Calculated properties

We ran PBEsol on trigonal TiSiC2 (space group P3m1) (under uniaxial strain of +0.5% in the [0001] direction) (remark: doubtful) and found that its static dielectric constant is 23.3. We ran PBEsol on rhombohedral Al2PAs (space group R3m) and found that its hole mass (harmonic mean over directions) is 0.279 m_e, its shear modulus (Hill average) is 42.49 GPa, its Young's modulus (Hill average) is 108.2 GPa, its elastic constant C11 is 144.3 GPa and its elastic constant C12 is 51.22 GPa. We ran r2SCAN on cubic yttrium orthoaluminate (space group Pm-3m) (cell parameters taken from LaAlO3) and found that its Poisson's ratio (Hill average) is 0.191, its longitudinal speed of sound in a polycrystal is 7.918 km/s, its transverse speed of sound in a polycrystal is 4.892 km/s and its elastic Debye temperature is 725.3 K. In the lab, unstrained YAlO3 (perovskite structure, Pnma) shows a longitudinal speed of sound of 8.12 km/s (polycrystal) and a transverse speed of sound of 4.57 km/s (polycrystal). We ran rev-vdW-DF2 on W2S3Se (space group Cm) and found that its computed smallest direct gap is 1.521 eV. We ran PBE+D3(BJ) on W3SnSSe7 (space group P3m1) and found that its lattice constant a is 3.302 Å, its lattice constant c is 26.14 Å, its density is 8.441 g/cm³, its mean distance to the nearest neighbour is 2.586 Å, its shortest distance from Sn to its first shell of neighbours is 2.795 Å and its longest distance from Sn to its first shell of neighbours is 2.800 Å. We ran PBE+U on orthorhombic BiCo5Gd4Tb8 (space group Immm) and found that its formation energy is -0.25 eV per atom. We ran PBE on rhombohedral NiCoLa2Se6 (space group R-3) and found that its formation energy is -1.03 eV per atom. When spinel Rh2MnO4 is calculated with r2SCAN, the largest spin moment on one atom is 4.377 μB. We ran PET-OMat-S (machine-learned potential) on Ti3Hf5C4 (space group P3m1) and found that its volume is 14.9 Å³ per atom. When trigonal MgPb2Se2Te (space group P-3m1) (under uniaxial strain of +0.8% in the [0001] direction) is calculated with PBEsol (remark: without LO-TO splitting), the highest zone-center phonon is 212 cm⁻¹. When monoclinic PbTl2Se3 (space group C2/m) is calculated with PBEsol, the volume is 26.9 Å³ per atom. We ran PBE on tetragonal TiZrSr2O6 (space group P4/mmm) and found that its formation energy is -3.19 eV per atom. We ran PET-MAD-S 1.6 (machine-learned potential) on InN (space group F-43m) (+1% biaxial strain in the (111) plane) and found that its volume is 15.8 Å³ per atom. Measurements on unstrained InN (P63mc) find a volume of 15.39 Å³/atom (diffraction). We ran optB88-vdW on cubic Cd3Y (space group Fm-3m) (P = 4 GPa) and found that its lowest optical phonon at the zone centre (negative if imaginary) is 109.8 cm⁻¹. When orthorhombic calcium bromide (space group Pnnm) (cell parameters taken from CaCl2) is calculated with PBEsol, the mean electronic relative permittivity is 3.655 and the long-wavelength refractive index (mean over directions) is 1.912. When SnSiO4 (space group C2) is calculated with LDA, the computed band gap is 3.19 eV. We ran LAK on a two-dimensional (2D) nanosheet of BiPTa2O4S4 and found that its hole mass (harmonic mean over directions) is 3.256 m_e. When monoclinic Al2InSc3N6 (space group C2) is calculated with rev-vdW-DF2, the electron effective mass is 0.47 electron masses. We ran PBE on gamma-CuTi and found that its volume is 14.5 Å³ per atom. Experimentally, it has a volume of 14.22 Å³/atom (diffraction). We ran MACE-MPA-0 (machine-learned potential) on monoclinic Sn5MgO6 (space group Cm) and found that its volume is 18.7 Å³ per atom. We ran LDA on YInN2 (space group P4/mmm) and found that its shear modulus (Hill average) is 112.0 GPa, its Young's modulus (Hill average) is 277.5 GPa, its elastic constant C11 is 337.1 GPa, its elastic constant C12 is 86.42 GPa, its elastic constant C13 is 104.9 GPa and its elastic constant C33 is 324.7 GPa. When a two-dimensional (2D) nanosheet of Ge2WCrTe6 (under an in-plane biaxial strain of +2.4%) is calculated with PET-OMat-S (machine-learned potential), the energy relative to the unstrained cell is 9.023 meV/atom and the mean in-plane stress, positive in tension is 1.379 N/m. When In2AlGaSe6 (space group P1) is calculated with mBJ, the electron effective mass is 0.24 electron masses. We ran SCAN on TaVSe5 (space group P2/m) and found that its density of states within about 0.4 eV of the Fermi level is 0.432 states/eV per atom, its spin polarisation near the Fermi level is 29.22 % and its largest spin moment on one atom is 1.322 μB. When orthorhombic Ru3MoV2Si3 (space group Amm2) is calculated with PET-OMAD-S (machine-learned potential), the formation energy is -0.49 eV per atom. We ran r2SCAN on tetragonal HZO (space group P-4m2) (under biaxial strain of -1.5% in the (100) plane) and found that its energy relative to the unstrained cell is 4.890 meV/atom and its mean in-plane stress, positive in tension is -4.809 GPa. We ran r2SCAN on orthorhombic SnRbCsBrI5 (space group Imm2) and found that its computed band gap is 0.52 eV. When cubic Co2Th (space group Fd-3m) is calculated with SevenNet-0 (machine-learned potential), the formation energy is -0.24 eV per atom. When cubic perovskite NbBaO3 (under uniaxial strain of +1.5% in the [110] direction) is calculated with PBE, the density of states within about 0.2 eV of the Fermi level is 0.260 states/eV per atom, the energy relative to the unstrained cell is 2.087 meV/atom and the uniaxial stress, positive in tension is 3.156 GPa. We ran PBEsol on rhombohedral Al3YO6 (space group R3) (cell parameters taken from InAl3O6) and found that its electron effective mass is 0.44 electron masses. When monoclinic W2CdZnO8 (space group P2) (under uniaxial strain of +0.8% in the [100] direction) is calculated with SevenNet-l3i5 (machine-learned potential), the volume is 12.5 Å³ per atom. When tetragonal hafnium dioxide is calculated with PBE, the computed band gap is 4.68 eV. When HfO2 (phase not stated) is measured, the band gap is 5.68 eV.